DFT results

Formula & Space group & Case & Functional & Remark & Result & observed \\
\hline
In-Zn compound InZn & #141 & same cell size and shape as InSn & HSEsol & - & computed band gap 0.0 eV & - \\
Ta$_2$MoWC$_3$ (tantalum molybdenum tungsten carbide) & #160 & - & DFT (PBEsol) & - & density of states within about 0.2 eV of the Fermi level 0.462 states/eV per atom; shear modulus (Hill average) 152.0 GPa; Young's modulus (Hill average) 392.5 GPa; elastic constant C11 532.9 GPa; elastic constant C12 162.1 GPa; elastic constant C13 229.9 GPa & - \\
Al$_4$N$_2$AsSb & #25 & - & PET-OMAD-S (machine-learned potential) & doubtful: it relaxed to a cell whose proportions differ from the given one's by over 8% & lowest optical phonon at the zone centre (negative if imaginary) 47.22 cm⁻¹ & - \\
half-Heusler MgPtSb & - & - & r2SCAN-L & - & density of states within about 0.2 eV of the Fermi level 0.422 states/eV per atom; mean Fermi velocity 7.879 10⁵ m/s & - \\
Au4Ga3 & I4/mmm & on the lattice of Au4Al3 & r2SCAN meta-GGA & - & mean distance to the nearest neighbour 2.643 Å; mean distance from the Ga site to its 10 nearest neighbours 2.785 Å & - \\
Be$_3$ZnSe$_4$ (beryllium zinc selenide) & #215 & - & HSE06 hybrid DFT & - & computed band gap 3.6 eV & - \\
Ru2Si & Fm-3m & - & PBEsol+DMFT & - & largest lasting moment of a d shell in the paramagnet 0.193 μB; largest instantaneous moment of a d shell 1.510 μB; mass enhancement of the quasiparticles 1.270 & - \\
YPt$_5$Te (yttrium platinum telluride) & #123 & - & WC & - & density of states within about 0.2 eV of the Fermi level 0.486 states/eV per atom & - \\
Ge$_2$STe & #8 & - & HSE06 hybrid DFT & - & computed band gap 1.0 eV & - \\
Ca$_2$Zn$_2$O$_2$SeTe & #156 & - & PET-OMat-S (machine-learned potential) & - & shear modulus (Hill average) 25.11 GPa; Young's modulus (Hill average) 65.23 GPa; elastic constant C11 101.7 GPa; elastic constant C12 43.21 GPa; elastic constant C13 31.42 GPa; elastic constant C33 78.44 GPa & - \\
Hf-Ru-Fe-Al compound HfRuFeAl & #216 & - & r2SCAN meta-GGA & - & computed band gap 0.0 eV & - \\
As$_2$SSe$_2$ & #166 & - & DFT-LDA & - & shear modulus (Hill average) 31.33 GPa; Young's modulus (Hill average) 77.11 GPa; elastic constant C11 138.3 GPa; elastic constant C12 31.81 GPa; elastic constant C13 25.92 GPa & - \\
InGa$_4$P$_3$As$_2$ & #160 & at a pressure of 1.5 GPa & r2SCAN meta-GGA & - & lowest optical phonon at the zone centre (negative if imaginary) 44.45 cm⁻¹ & - \\
Ba-Mg-Pd-Ag compound BaMgPd$_2$Ag$_2$ & #164 & - & r2SCAN-L & - & formation energy -0.3 eV per atom & - \\
LaFe2In2B & P4/mmm & - & r2SCAN meta-GGA & - & formation energy 0.0 eV per atom & - \\
Sc-Ru-In compound Sc$_2$RuIn & #123 & at a pressure of 1 GPa & r2SCAN meta-GGA & - & volume 19 Å³ per atom & Sc2RuIn (P4/mmm) at ambient pressure: volume 19.23 Å³/atom (293 K, diffraction) \\
Cd-In compound CdIn$_5$ & #123 & - & DFT (PBEsol) & without LO-TO splitting & highest zone-center phonon frequency 116 cm⁻¹ & - \\
lanthanum aluminate & #74 & - & DFT (PBEsol) & without LO-TO splitting & highest zone-center phonon frequency 752 cm⁻¹ & - \\
CaN2 & I4/mmm & - & r2SCAN+rVV10 & - & volume 13 Å³ per atom & - \\
BaNiIn & P-6m2 & - & PET-OMat-S (machine-learned potential) & - & volume 29 Å³ per atom & - \\
In$_3$Al$_2$GaN$_6$ (indium aluminum gallium nitride) & #12 & - & PET-OMat-S (machine-learned potential) & without LO-TO splitting & highest zone-center phonon frequency 562 cm⁻¹ & - \\
AgIn$_5$S$_8$ (silver indium sulfide) & #111 & - & DFT (PBEsol) & - & formation energy -0.5 eV per atom & - \\
Ni-Sn compound NiSn & #194 & uniaxial strain ∥ [0001]: -0.75% & DFT-LDA & - & density of states within about 0.2 eV of the Fermi level 0.495 states/eV per atom; mean Fermi velocity 7.340 10⁵ m/s; energy relative to the unstrained cell 0.435 meV/atom; uniaxial stress, positive in tension -1.090 GPa & - \\
Y-Sc-Al compound Y$_4$ScAl$_5$ & #123 & - & HSE06 hybrid DFT & - & volume 22 Å³ per atom & - \\
Ti-Nb compound TiNb$_5$ & #187 & - & HISS & doubtful: the cell and its end members may not have kept one structure & energy of mixing from Ti and Nb in the P6/mmm structure 16.94 meV/atom & - \\
Ag-Zr-Sn compound AgZr$_2$Sn & #139 & - & MACE-MPA-0 (machine-learned potential) & without LO-TO splitting & highest zone-center phonon frequency 186 cm⁻¹ & - \\
Hf$_3$TaC (hafnium tantalum carbide) & #221 & - & MACE-MPA-0 (machine-learned potential) & - & longitudinal speed of sound in a polycrystal 4.031 km/s; transverse speed of sound in a polycrystal 1.917 km/s; elastic Debye temperature 244.9 K & - \\
ScMnRuSi$_2$ (scandium manganese ruthenium silicide) & #119 & - & r2SCAN meta-GGA & - & density of states within about 0.4 eV of the Fermi level 0.367 states/eV per atom; spin polarisation near the Fermi level 14.90 %; highest zone-centre vibration of the computed cell 480.3 cm⁻¹; largest spin moment on one atom 3.054 μB; energy of mixing from ScMn2Si2 and ScRu2Si2 in the I4/mmm structure -37.52 meV/atom & - \\
YGe$_3$ (yttrium germanide) & #63 & (010) biaxial strain, ε = +2.4% & MACE-MPA-0 (machine-learned potential) & - & volume 22 Å³ per atom & - \\
Co-Pd-Ag-In compound CoPdAgIn & #47 & - & HSE06 hybrid DFT & - & formation energy -0.3 eV per atom & - \\
SrBi$_2$HfO$_6$ (strontium bismuth hafnium oxide) & #146 & - & mBEEF & - & computed band gap 3.5 eV & - \\
Mo2PdTe3Se3 & R3 & - & r2SCAN+rVV10 & without LO-TO splitting & highest zone-center phonon frequency 208 cm⁻¹ & - \\